Simulation summary

Q: What does HSE06@PBE give for dolomite-type Mg0.5Cd0.5CO3 (under biaxial strain of -1.5% in the (0001) plane)?
A: The computed E_g (direct) is 6.264 eV.

Q: What does r2SCAN give for tetragonal AlCu in P4/mmm (-2.25% [110] uniaxial strain, lateral dimensions fixed) (remark: doubtful: it relaxed to a cell whose proportions differ from the given one's by over 8%)?
A: The average DOS within approximately ±0.2 eV of the Fermi level is 0.270 states/eV per atom, the average v_F is 9.329 10⁵ m/s, the strain-induced change in total energy is 5.569 meV/atom and the stress along the uniaxial loading direction (positive for tension) is -6.055 GPa.

Q: What does PBE give for hexagonal AsNiPd in P-62m (uniaxial [11-20] strain of +2.4%)?
A: The computed E_gap is 0.00 eV.

Task: estimate the PBEsol result for hexagonal As3HPb5 in P6_3/mcm.
Answer: cell volume per atom 23.7 Å³ per atom

Task: estimate the PBEsol result for KCd4P3 in R-3m (+1.5% biaxial strain in the (0001) plane).
Answer: length of lattice vector a 4.393 angstrom, unit cell dimension c 34.64 angstrom, D_calc 5.004 g/cm³, mean distance to the closest neighbouring atom 2.684 angstrom, shortest Cd nearest-neighbour distance 2.554 angstrom and longest Cd bond length in the first coordination shell 2.746 angstrom
When unstrained KCd4P3 (R-3m) is measured, a = 4.353, c = 35.381 Å (200 K, diffraction).

Task: estimate the PBEsol result for CsCl-type AuCd (under biaxial strain of +2.4% in the (001) plane) (remark: doubtful: the k-mesh, or the interpolation on it, may be too coarse).
Answer: cell volume per atom 18.4 Å³ per atom
Measurements on unstrained AuCd (Pm-3m) find a volume of 18.30 Å³/atom (diffraction).

Q: What does CHGNet 0.3.0 (machine-learned potential) give for orthorhombic HfN5Nb4 in Immm (at 15 GPa)?
A: The cell volume per atom is 10.6 Å³ per atom.

Q: What does PET-OMAD-S (machine-learned potential) give for rhombohedral In6MoO12 in R-3?
A: The isotropic shear modulus μ (Hill approximation) is 64.80 GPa, the modulus of elasticity (Hill average) is 171.0 GPa, the elastic constant C11 is 230.1 GPa, the elastic constant C12 is 113.9 GPa, the elastic constant C13 is 116.0 GPa and the elastic constant C33 is 271.5 GPa.

Task: estimate the PBE result for rhombohedral MoS8Sn3 in R-3m (under biaxial strain of +1% in the (0001) plane).
Answer: out-of-plane strain normal to (0001) -0.398 %

Task: estimate the r2SCAN result for rhombohedral ordered Ga3.5Al0.5NP3 in R3m.
Answer: formation enthalpy -0.42 eV/atom

Task: estimate the HSE06@PBE result for tetragonal Ca3F8Pb in P4/mmm (+5.4% shear, axes [110] and [001]).
Answer: computed E_gap 6.05 eV

Task: estimate the PBEsol+D3 result for cubic cesium tin bromide.
Answer: aggregate compressional wave velocity V_P 3.167 km s⁻¹, aggregate shear-wave velocity V_S 1.709 km s⁻¹ and Debye temperature (elastic) 170.2 K

Task: estimate the PBEsol result for monoclinic ordered PdNiSi0.5Ge1.5 in Pm (under biaxial strain of -3% in the (001) plane).
Answer: average DOS within approximately ±0.2 eV of the Fermi level 0.348 states/eV per atom, strain-induced change in total energy 17.67 meV/atom and average in-plane stress (tensile positive) -6.590 GPa

Q: What does PBEsol give for BaTiNi2Sb2 in R3m (+2% uniaxial strain along [0001])?
A: The cell volume per atom is 22.2 Å³ per atom.

Task: estimate the MEAM (force field) result for CoCu in P-6m2 (-0.8% biaxial strain in the (11-20) plane).
Answer: strain-induced change in total energy 1.337 meV/atom and average in-plane stress (tensile positive) -2.305 GPa

Task: estimate the PBEsol result for orthorhombic BaGe2Zr in Pmn2_1.
Answer: average DOS within approximately ±0.2 eV of the Fermi level 0.603 states/eV per atom